First-principles data

[DFT-PBEsol] LiNSTh [R-3m, No. 166], at the lattice parameters of LiThNSe: lowest optical-branch frequency at the BZ center (negative for an imaginary mode) = 89.01 cm⁻¹, one-third of the trace of the high-frequency dielectric tensor = 6.242, mean long-wavelength refractive index = 2.498, birefringence Δn (n_e − n_o) = -0.103
[DFT-HSE06] Bi2GeTe4 [R-3m, No. 166], under uniaxial strain of -1% in the [0001] direction: calculated smallest direct gap = 0.981 eV [measured: unstrained Bi2GeTe4 (R-3m): band gap 0.18 eV]
[DFT-PBEsol] Lu2S2Te [Immm, No. 71]: total (electronic + ionic) dielectric constant = 15.8
[DFT-r2SCAN] ScAl2N3 [Imm2]: mean atomic volume = 11.7 Å³ per atom
[DFT-HSE06] Cu2Ga2Se3Te [C2, No. 5]: calculated band gap = 1.31 eV
[DFT-PBEsol] Si2TaTi [P2/m, No. 10]: incompressibility = 166 GPa
[DFT-PBEsol] InGa3As4 [I-42m]: mean atomic volume = 23.9 Å³ per atom
[DFT-r2SCAN] Al2Si2S5O [Cm]: mean atomic volume = 17.6 Å³ per atom
[DFT-HSE06] ZrPd2Au [I4/mmm], at 20 GPa: electronic density of states near the Fermi level (within about 0.2 eV) = 0.253 states/eV per atom, average Fermi velocity = 7.410 10⁵ m/s
[DFT-PBEsol] BiInO3 [Pna21], +1.2% biaxial strain in the (001) plane: calculated band gap = 2.76 eV
[DFT-PBEsol] Ba2Mg3Al [R-3m]: mean atomic volume = 30.2 Å³ per atom [measured: Ba2Mg3Al (P63/mmc): volume 29.41 Å³/atom (293 K, diffraction)]
[PET-OMat-S (machine-learned potential)] CaO6PtW [P312, No. 149]: lowest optical-branch frequency at the BZ center (negative for an imaginary mode) = 129.4 cm⁻¹